Computed values

Mg2HfAu2Ga2 (#166) by SCAN+rVV10 → formation enthalpy -0.61 eV/atom
Cu2Pb3Se3Te2 (R-3m) by PET-OMat-S (machine-learned potential) → formation enthalpy -0.17 eV/atom
Pb4CdSe2Te3 (R3m) by WC (remark: doubtful: it includes the strain energy of another functional's geometry) → formation enthalpy -0.44 eV/atom
LaFeO3 (#74) by r²SCAN → formation enthalpy -2.79 eV/atom [experimental value: LaFeO3 (Pnma): formation enthalpy -1374 kJ/mol (298 K)]
Al4PSb3 (#160) by PBEsol → formation enthalpy -0.17 eV/atom
SrAg2Sn3 (#191) by PET-OMat-S (machine-learned potential) → formation enthalpy -0.24 eV/atom
Mn6FeAlO2 (#225) by RPA@PBEsol (remark: doubtful: it includes the strain energy of another functional's geometry) → formation enthalpy -0.44 eV/atom
Pd5In2 (#66) by r²SCAN → formation enthalpy -0.49 eV/atom
Ag2MgCl2Br2 (#65) by HSE06 → formation enthalpy -1.10 eV/atom
ferroelectric KH2PO4 by PBEsol → formation enthalpy -1.95 eV/atom [experimental value: KH2PO4 (I-42d): formation enthalpy -1568.3 kJ/mol, or -2.0318 eV/atom (298 K)]
Li4AuCu3 (#25) by r²SCAN → formation enthalpy -0.09 eV/atom
CuAlSeS (#81) by PBEsol → formation enthalpy -0.71 eV/atom
Cd4Sb2Se (#139) by r²SCAN → formation enthalpy 0.08 eV/atom
Cu2AlGaTe4 (Pc) by PET-OMat-S (machine-learned potential) → formation enthalpy -0.31 eV/atom
CdGa3 (#65) by AM05 (remark: doubtful: it includes the strain energy of another functional's geometry) → formation enthalpy 0.04 eV/atom
SrLa2SnO6 (R3) by PBEsol → formation enthalpy -2.86 eV/atom